Computed values

With DFT-PBE, we obtain for Pb3Ge2Si (P3m1) (at 0.5 GPa) a volume of 32.2 Å³/atom. With DFT-PBEsol, we obtain for FePtPd6 (P4/mmm) a volume of 14.4 Å³/atom. Calculations on TiTaAl6 (Cmmm) (-3% biaxial strain in the (001) plane) with PET-MAD-S 1.6 (machine-learned potential) yield a volume of 14.8 Å³/atom. With DFT (LDA), we obtain for ordered CdSe0.75Te0.25 (P3m1) a volume of 28.8 Å³/atom. With DFT-r2SCAN, we obtain for AgCrS2 (R3m) (-1% uniaxial strain along [0001]) a volume of 18.2 Å³/atom. In experiments on unstrained AgCrS2 (R3m), the volume is 18.11 Å³/atom (diffraction). With DFT-PBE, we obtain for CrNbO4 (I41md) a volume of 11.1 Å³/atom. With DFT-PBEsol, we obtain for In6As3SbP2 (P31m) (-2% [0001] uniaxial strain) a volume of 27.8 Å³/atom. With rev-vdW-DF2, we obtain for CuNiSeTe (Pmm2) a volume of 19.6 Å³/atom.